Computed values

HfSn3O6 (P4/mmm) (at a pressure of 6 GPa) was studied in optB88-vdW, where its volume equals 13.6 Å³/atom.
Within PW91, WO3 (P4/nmm) (uniaxial [001] strain of +2.25%) is found to have a volume of 14.5 Å³/atom. Experimentally, unstrained WO3 (P4/nmm) has a volume of 13.83 Å³/atom (diffraction).
Within LDA, In3GaS4 (I-42m) is found to have a volume of 22.5 Å³/atom.
CuAu-ordered InGaP2 (P-4m2) was studied in GGA-PBEsol, where its volume equals 22.9 Å³/atom.
PbSn4Se5 (I4/mmm) (uniaxial [100] strain of +0.75%) was studied in vdW-DF-C09, where its volume equals 27.7 Å³/atom.
VPtSSe3 (P3m1) was studied in PBE+D3(BJ), where its volume equals 19.4 Å³/atom.
Mg6SnZnSe8 (C2/m) was studied in LDA, where its volume equals 20.7 Å³/atom.
ZrSSe (P3m1) was studied in PET-OMAD-S+D3(BJ) (machine-learned potential), where its volume equals 21.5 Å³/atom.
YReOs2Si2 (Cmmm) was studied in PET-OMAD-S (machine-learned potential), where its volume equals 16.1 Å³/atom.
Within GFN1-xTB (tight binding), In3GaN4 (Cm) (-2.4% biaxial strain in the (001) plane) is found to have a volume of 15.7 Å³/atom.
BiYO2Te (I4mm) (uniaxial [100] strain of +2.4%) was studied in PBE+D3(BJ), where its volume equals 19.6 Å³/atom.
Within GGA-PBEsol, PtGe3Se3Te (P4/mmm) (uniaxial [110] strain of +1%) is found to have a volume of 21.0 Å³/atom.